DFT results

HSE06 gives monoclinic Sr2P2O2S3 [C2/m] a calculated direct band gap of 1.828 eV.

HSE06 gives rhombohedral BeCd2ZnTe4 [R3m] a calculated band-gap energy of 1.89 eV.

PBEsol gives chalcopyrite AuInTe2 a bulk elastic modulus of 50 GPa.

r2SCAN predicts that orthorhombic Ta5NbCd3Ag [Amm2] has a density of electronic states g(E) within roughly 0.4 eV on either side of the Fermi level of 0.501 states/eV per atom, a maximum zone-centre phonon frequency ω_max of the modelled cell of 240.0 cm-1 and a ΔE_mix vs. Amm2 Ta6Cd3Ag and Amm2 Nb6Cd3Ag of 2.175 meV/atom.

PBEsol gives monoclinic ScGaAl2N4 [Cm] (-3% strain applied along the [001] axis) a largest Al–ligand distance in the first coordination shell of 1.946 Å and a ⟨ε⊥⟩ of 0.970 %.

r²SCAN+D3(BJ)+SOC predicts that BaPtInSn2 [Imm2] (+1.6% biaxial strain in the (001) plane) has a volume per atom of 27.0 Å3/atom.

PET-MAD-S 1.6 (machine-learned potential) predicts that B7P2N3Sb2 [R3m] has a volume per atom of 10.9 Å3/atom.

r²SCAN+rVV10 predicts that SnMo2S5Se [Cm] (-3% biaxial strain in the (001) plane, other dimensions held) has a mean biaxial stress (tension positive) of -4.221 GPa.

MS-PBEl predicts that orthorhombic V5Pd [Cmmm] (pressurized to 4.5 GPa) has a volume per atom of 13.2 Å3/atom.

PBEsol predicts that ScInN2 [Pmmn] has a static dielectric constant of 42.4.

PBEsol+SOC predicts that tetragonal Ca2IrInN [P4/mmm] has a density of electronic states g(E) within roughly 0.2 eV on either side of the Fermi level of 0.499 states/eV per atom.

r2SCAN predicts that hexagonal Mg2ZnBN3 [P63/mmc] has an average κL at 300 K of 31.61 W/(m K), a κph(300 K) perpendicular to the c axis of 38.97 W/(m K), a lattice thermal conductivity κL along c at 300 K of 16.88 W/(m K) and a lattice thermal conductivity (κxx + κyy + κzz)/3 at 300 K with one isotope per element of 34.44 W/(m K).

r²SCAN+D4 gives monoclinic PoTeSe4 [P2/m] a volume per atom of 28.7 Å3/atom.

PBEsol gives Mg2Sn3S5 [R-3m] a wavenumber of the lowest-lying optical phonon at the Brillouin zone centre (negative if imaginary) of 48.35 cm-1.

r2SCAN predicts that tetragonal Zr4Ni4AlGaSb2 [I-4] (remark: doubtful) has an electron effective mass m* of 0.66 m_e.

optB88-vdW predicts that cubic Hf2RuPd [Fm-3m] has a bulk elastic modulus of 181 GPa.

optB88-vdW gives monoclinic TlIn4Cl2Br3 [C2/m] (remark: doubtful) an electron effective mass m* of 0.30 m_e.

HSE06 predicts that monoclinic MgSiP2 [Cm] has a calculated band-gap energy of 0.97 eV. In the lab, MgSiP2 (I-42d) shows a band gap of 2.2 eV.

HSE06 gives tetragonal MgZn2O3 [I4/mmm] (pressurized to 1.5 GPa) a calculated band-gap energy of 3.43 eV. When MgZn2O3 (alloy, P63mc) is measured, the band gap is 3.99 eV (film, optical transmission).

GFN1-xTB (tight binding) predicts that rhombohedral Ga3Al2P4As [R3m] has a Voigt–Reuss–Hill shear modulus of 36.56 GPa, a VRH Young's modulus of 92.88 GPa, a C11 of 123.0 GPa, a C12 of 44.02 GPa, a C13 of 35.49 GPa and a C33 of 130.2 GPa.

PBEsol gives tetragonal ScMgPt2Al [I-4m2] a density of electronic states g(E) within roughly 0.2 eV on either side of the Fermi level of 0.528 states/eV per atom, a C11 of 117.0 GPa, a C12 of 121.1 GPa, a C13 of 107.3 GPa, a C33 of 232.7 GPa and a C44 of 18.05 GPa.

HSE06 predicts that cubic CsKRbIrH6 [F-43m] has a calculated band-gap energy of 4.40 eV.

RPA@r²SCAN gives trigonal Ca2LaS3 [P-3m1] a formation energy of -2.41 eV per atom.

HSE06 gives tetragonal NbVSi [P4/nmm] a density of electronic states g(E) within roughly 0.2 eV on either side of the Fermi level of 0.360 states/eV per atom.